Ba2YTaO6 [Fm-3m] by DFT-LDA (remark: of the electrons alone, at long wavelengths) → refraction index 2.16, refractive index anisotropy (Δn) 0.000
aluminum nitride by r²SCAN → E_form -1.64 eV atom⁻¹; vs observed: formation enthalpy = -318 kJ/mol (298.15 K)
Tl2Cd2(SO4)3 [P213] by r2SCAN0 → computed direct gap Eg^dir 7.14 eV
Cs2CdGe3S8 [P212121] by LAK → unit-cell edge length a 7.562 Å, unit-cell parameter b 12.781 Å, unit cell dimension c 17.377 Å; vs observed: a = 7.419, b = 12.51, c = 17.084 Å (293 K, diffraction, on the paper's own axes)
rhombohedral chromium tribromide by PBE+U → E_form -0.87 eV atom⁻¹; vs observed: formation enthalpy = -427 kJ/mol (298 K)
Ba2V4Te3O18 [C2/c] by SCAN → V/N 15.1 Å³/atom; vs observed: volume = 15.09 Å³/atom (293 K, diffraction)
rock-salt sodium iodide by r2SCAN+D3 → computed Eg 4.55 eV; vs observed: band gap = 5.86 eV
indium arsenide by HSEsol → unit-cell edge length a 6.048 Å; vs observed: a = 6.058 Å (sphalerite, 298 K)
tetragonal CsO2 [I4/mmm] by GGA-PBEsol → E_form -0.92 eV atom⁻¹; vs observed: formation enthalpy = -286.2 kJ/mol (single crystal, 298 K)
Rb3Ta2AsS11 [Cc], using the r2SCAN-rVV10 relaxed structure by B3LYP → computed Eg 3.18 eV; vs observed: optical gap = 2.21 eV (powder, electronic absorption spectroscopy)
Bi2WO6 [Pca21] by r2SCANh → E_form -1.80 eV atom⁻¹; vs observed: formation enthalpy = -1441 kJ/mol (oxide-melt solution calorimetry)
NaCaB5O6(OH)6·5H2O [P-1] by r2SCAN+rVV10, Reuss's bound at 300 K → K0 38 GPa